With SCAN, we obtain for zinc-blende indium phosphide (space group No. 216) (uniaxial [111] strain of -1.5%) an average volume per atom of 25 Å^3/atom. In the lab, unstrained InP (F-43m) shows a volume of 25.03 Å³/atom (diffraction).

With r²SCAN+rVV10, we obtain for ordered In0.5Ga0.5Te (space group No. 123) an average volume per atom of 28 Å^3/atom.

Calculations on chalcopyrite copper gallium sulfide with PET-OMAD-S (machine-learned potential) yield an average volume per atom of 18 Å^3/atom. Experimentally, it has a volume of 18.72 Å³/atom (diffraction).

With GGA-PBEsol, we obtain for AlB2-type TaB2 (space group P6/mmm) an average volume per atom of 9 Å^3/atom. Measurements on it find a volume of 8.90 Å³/atom (diffraction).

With GGA-PBE, we obtain for Pb2Si (space group Fm-3m) an average volume per atom of 31 Å^3/atom.

With LDA, we obtain for stannite copper zinc germanium sulfide (space group No. 121) an average volume per atom of 18 Å^3/atom.

With rVV10, we obtain for KTaO3 (KTO) (space group No. 221) an average volume per atom of 13 Å^3/atom. Experimentally, KTaO3 (Pm-3m) has a volume of 12.69 Å³/atom (298 K, diffraction).

With GGA-PBEsol, we obtain for NbRuN (space group P4/nmm) an average volume per atom of 12 Å^3/atom.